{"formula": "Ni3Cs2P2I2", "sg": "No. 42", "xc": "DFT-LDA", "average electron effective mass [m_0]": 0.73}
{"formula": "GeSi2N4", "sg": "R3m", "xc": "r²SCAN+rVV10", "average electron effective mass [m_0]": 0.37}
{"formula": "Pb2Cs2Cl3Br3", "sg": "No. 115", "case": "at p = 2 GPa", "xc": "DFT (PBEsol)", "average electron effective mass [m_0]": 0.19}
{"formula": "Ga2InGdO6", "sg": "No. 8", "xc": "DFT (PBE)", "average electron effective mass [m_0]": 0.25}
{"formula": "Hf3Si3N8", "sg": "No. 174", "case": "lattice parameters set to Ge3Si3N8 values", "xc": "mBJ", "average electron effective mass [m_0]": 0.53}
{"formula": "rocksalt copper(I) bromide", "measured": "CuBr (F-43m): electron mass 0.21 m_e (quoted handbook value)", "xc": "r2SCAN meta-GGA", "average electron effective mass [m_0]": 0.33}
{"formula": "AlInPAs", "sg": "No. 25", "case": "sheared by +1.5% between the [100] and [001] axes", "xc": "PBEsol+D3(BJ)", "average electron effective mass [m_0]": 0.30}
{"formula": "alpha-sodium hydroxide", "xc": "revPBE+D3(BJ)", "average electron effective mass [m_0]": 0.52}
{"formula": "C40 chromium disilicide", "case": "uniaxial strain ε = -1.2% along [0001]", "measured": "unstrained CrSi2 (C40, P6222): electron mass 12 m_e (density-of-states)", "xc": "optB88-vdW", "average electron effective mass [m_0]": 0.88}
{"formula": "defect chalcopyrite CdGa2Se4", "sg": "I-4", "measured": "electron mass 0.14 m_e (single crystal, 13 K, analysis of measured exciton spectra)", "xc": "PBEsol+D3", "average electron effective mass [m_0]": 0.13}
{"formula": "CdLiP", "sg": "No. 216", "case": "lattice parameters set to LiZnP values", "xc": "r²SCAN+rVV10", "average electron effective mass [m_0]": 0.33}
{"formula": "Ge3Si3N8", "sg": "No. 174", "xc": "DFT (PBEsol)", "average electron effective mass [m_0]": 0.36}
{"formula": "TiHfSrBaO6", "sg": "No. 8", "case": "uniaxially strained by +2% along [001], zero transverse strain", "xc": "DFT (PBE)", "average electron effective mass [m_0]": 0.73}
{"formula": "In3Sc4N7", "sg": "No. 12", "xc": "DFT (PBEsol)", "average electron effective mass [m_0]": 0.89}
{"formula": "GeZn2O3", "sg": "No. 5", "case": "lattice parameters set to CdZn2O3 values", "xc": "DFT (PBE)", "average electron effective mass [m_0]": 1.18}
{"formula": "Ga2SeS", "sg": "No. 160", "xc": "r²SCAN+D3(BJ)", "average electron effective mass [m_0]": 0.40}
{"formula": "SnSiO4", "sg": "No. 4", "case": "lattice parameters set to GeSiO4 values", "xc": "optB86b-vdW", "average electron effective mass [m_0]": 0.51}
{"formula": "GaAlN2", "sg": "P3m1", "xc": "DFT (PBEsol)", "average electron effective mass [m_0]": 0.25}
{"formula": "Lu2CdSe4", "sg": "Fd-3m", "case": "+1.5% biaxial strain in the (110) plane, other dimensions held", "xc": "DFT (PBE)", "average electron effective mass [m_0]": 0.12}
{"formula": "AlBP2", "sg": "No. 38", "xc": "rVV10", "average electron effective mass [m_0]": 0.55}
{"formula": "AlScN2", "sg": "No. 123", "case": "sheared by +3% between the [100] and [001] axes", "xc": "vdW-DF-C09", "average electron effective mass [m_0]": 0.22}
{"formula": "Al2TeSe", "sg": "No. 160", "xc": "PBE+D3(BJ)", "remark": "doubtful", "average electron effective mass [m_0]": 0.40}
{"formula": "CsCl-type CsBr", "sg": "Pm-3m", "xc": "MS2", "average electron effective mass [m_0]": 0.33}
{"formula": "Sr2InVO6", "sg": "Fm-3m", "xc": "r2SCAN meta-GGA", "average electron effective mass [m_0]": 2.30}
{"formula": "pyrite-type magnesium ditelluride", "case": "biaxially strained by +3% in the (111) plane", "xc": "DFT-LDA", "remark": "doubtful", "average electron effective mass [m_0]": 0.44}
{"formula": "Al3SbAs2O12", "sg": "No. 5", "xc": "DFT (PBEsol)", "average electron effective mass [m_0]": 0.93}
{"formula": "PZT 50/50 (Pb2ZrTiO6)", "sg": "No. 160", "xc": "r2SCAN meta-GGA", "average electron effective mass [m_0]": 1.44}
{"formula": "CaPb2Cl6", "sg": "No. 139", "xc": "DFT (PBE)", "average electron effective mass [m_0]": 0.77}
{"formula": "MoWS2Se2", "sg": "No. 156", "case": "at p = 2 GPa", "xc": "PBE+D3(BJ)", "average electron effective mass [m_0]": 0.51}
{"formula": "ZrHfS2Se2", "sg": "No. 156", "case": "+2.4% equibiaxial strain in (0001), other strain components zero", "xc": "GLLB-SC", "average electron effective mass [m_0]": 0.71}
{"formula": "bismuth telluride (Bi2Te3)", "case": "ultrathin sheet", "xc": "revPBE", "average electron effective mass [m_0]": 0.10}
{"formula": "HfSn3O8", "sg": "P2", "xc": "optB88-vdW", "average electron effective mass [m_0]": 0.27}